DFT-HSE06 predicts that CdTe in C2 has a computed energy gap of 1.0 eV. Experiment gives CdTe (phase not stated) a band gap of 1.44 eV (298 K, one of two phases listed, phase not identified). r²SCAN+SOC gives Y2HfTi3Ir4 in C222 (+1.6% uniaxial strain along [100]) a volume per atom of 20 Å³ per atom. optB88-vdW predicts that La2S3 in C2/m has a volume per atom of 31 Å³ per atom. As measured, La2S3 (Pnma) has a volume of 25.78 Å³/atom (diffraction). DFT-HSE06 gives BiCsF<sub>6</sub>K in P3m1 a minimum optical phonon frequency ω<sub>min</sub> at the Γ point (imaginary modes negative) of -42.95 cm^-1.